Calculated properties

We ran r2SCAN on Al₃AgMn₂ in P4/mmm and found that its density of states within about 0.2 eV of the Fermi level is 0.373 states/eV per atom, its spin polarisation near the Fermi level is -9.77 % and its largest spin moment on one atom is 3.067 μB.
We ran PBEsol on Ge3Si4C3 in R3m and found that its density of states within about 0.2 eV of the Fermi level is 0.235 states/eV per atom.
We ran TM on NiCo₂Nb₃Si₃ in P3m1 and found that its volume is 14.9 Å³/atom.
We ran MACE-MPA-0 (machine-learned potential) on Ga₂CuZr₆ in P6̄2m and found that its volume is 19.9 Å³/atom.
When VNi7 in P-6m2 is calculated with HSE06, the volume is 10.6 Å³/atom.
We ran PBEsol on CdSnS₂ in P3̄m1 (same cell size and shape as SnHgS₂) and found that its density of states within about 0.2 eV of the Fermi level is 0.197 states/eV per atom, its mean Fermi velocity is 4.216 10⁵ m/s, its shear modulus (Hill average) is 7.11 GPa, its Young's modulus (Hill average) is 18.99 GPa, its elastic constant C11 is 74.73 GPa and its elastic constant C12 is 26.93 GPa.
When Nb₂Ta₂SiC₂ in R3m (under biaxial strain of -1.2% in the (0001) plane) is calculated with r2SCAN, the volume is 13.9 Å³/atom.
Experiment gives Mn3Ge (P63/mmc) an ordered moment of 2.5 μB (for Mn, roughly, at 100 K, by neutron diffraction, on a powder). When Mn₃Ge in Pm3̄m (+3% uniaxial deformation along [001], cell otherwise fixed) is calculated with TM, the density of states within about 0.2 eV of the Fermi level is 1.117 states/eV per atom, the mean Fermi velocity is 1.917 10⁵ m/s, the spin polarisation near the Fermi level is 28.45 % and the largest spin moment on one atom is 1.963 μB.
When antiperovskite SnSr₃O is calculated with N12, the volume is 26.5 Å³/atom.
When CuY₂Ge₆ in Amm2 (uniaxially strained by +1% along [010]) is calculated with PET-OMat-S (machine-learned potential), the energy relative to the unstrained cell is 0.564 meV/atom and the uniaxial stress, positive in tension is 0.938 GPa.
We ran HSE06 on ZrSr₂O₂S₂ in I4/mmm and found that its volume is 19.3 Å³/atom.
We ran PBEsol on Al₇Cu₂Co₅ in P4/mmm and found that its density of states within about 0.4 eV of the Fermi level is 0.422 states/eV per atom.
When Cd₂BaCs₂Se₄ in C2/m (same cell size and shape as Cs₂BaCd₂Te₄) is calculated with PBEsol, the theoretical smallest direct gap is 1.393 eV.
We ran HSE06 on Ge₇Si₂C in R3m (at 6 GPa) and found that its theoretical band gap is 0.00 eV.
When CrC₂ in P6/mmm is calculated with LDA (VWN) (remark: not the ground state), the density of states within about 0.2 eV of the Fermi level is 0.735 states/eV per atom, the mean Fermi velocity is 3.462 10⁵ m/s and the largest spin moment on one atom is 0.000 μB.
We ran HSE06 on SiSn in P63mc and found that its elastic Debye temperature is 339.5 K.
When AgAuK₂Te₂ in C2/m is calculated with TASK, the theoretical band gap is 2.36 eV.
When Ti₃TaC₂Si₂ in Pmm2 is calculated with r2SCAN, the lattice constant a is 3.031 Å, the lattice constant b is 5.696 Å, the lattice constant c is 6.414 Å, the density is 6.070 g/cm³, the mean distance to the nearest neighbour is 2.286 Å and the shortest distance from Si to its first shell of neighbours is 2.643 Å.
We ran rev-vdW-DF2 on 1T-hafnium disulfide (uniaxially strained by +1% along [0001]) and found that its hole mass (harmonic mean over directions) is 0.729 m_e, its energy relative to the unstrained cell is 0.157 meV/atom and its uniaxial stress, positive in tension is 0.366 GPa.
We ran PBEsol on PtZrGe in Pnma (ε_biax = +1% in the (001) plane, all other strains zero) and found that its density of states within about 0.4 eV of the Fermi level is 0.301 states/eV per atom, its energy relative to the unstrained cell is 3.988 meV/atom and its mean in-plane stress, positive in tension is 3.932 GPa.
When Al₃AgCoPdHf₃ in P6̄ is calculated with PBEsol, the volume is 16.6 Å³/atom.
We ran r2SCAN on NiRhF6 in R-3 and found that its largest spin moment on one atom is 1.788 μB.
Experiment gives AgInTe2 (I-42d) a formation enthalpy of -123 kJ/mol. When silver indium telluride (AgInTe₂) in Pca2₁ is calculated with rVV10 (remark: doubtful: it includes the strain energy of another functional's geometry), the formation energy is -0.14 eV/atom.
We ran GFN1-xTB (tight binding) on BN in Fmm2 (+3% shear strain between [100] and [010]) (remark: doubtful) and found that its hole mass (harmonic mean over directions) is 1.361 m_e.
We ran OFR2 on TiTaSi in P6̄2m (same cell size and shape as TaMoSi) and found that its density of states within about 0.2 eV of the Fermi level is 0.794 states/eV per atom.
We ran PBEsol on InLi₃ in I4/mmm (same cell size and shape as Pd₃In) and found that its elastic constant C44 is 43.39 GPa.
We ran GAM on Ni₉ScMg₂ in R3̄m and found that its net magnetic moment is 0.23 μB/atom.
We ran revPBE0 on In₇P₄As₃ in R3m (ordered R3m structure with 43% unlike-atom pairs) (remark: doubtful: it includes the strain energy of another functional's geometry) and found that its energy relative to the R3m order with 29% unlike pairs is 0.132 meV/atom.
When Pt3Ni4Cu in I4/mmm is calculated with PBEsol, the density of states within about 0.2 eV of the Fermi level is 1.555 states/eV per atom, the spin polarisation near the Fermi level is -49.93 %, the largest spin moment on one atom is 0.610 μB, the magnetocrystalline anisotropy (positive for an easy axis) is 0.525 meV/atom, the magnetocrystalline anisotropy per volume (positive for an easy axis) is 6.788 MJ/m³ and the orbital moment of the most magnetic element is 0.026 μB.
We ran LDA on Pb2SnS3 in Pmmn (+1% biaxial strain in the (001) plane) and found that its energy relative to the unstrained cell is 2.660 meV/atom and its mean in-plane stress, positive in tension is 1.660 GPa.
When CrOF2 in P4/mmm is calculated with MS0 (remark: not the ground state), the formation energy is -2.36 eV/atom.
When NbZrHfN₃ in P3m1 is calculated with r2SCAN, the density of states within about 0.2 eV of the Fermi level is 0.331 states/eV per atom.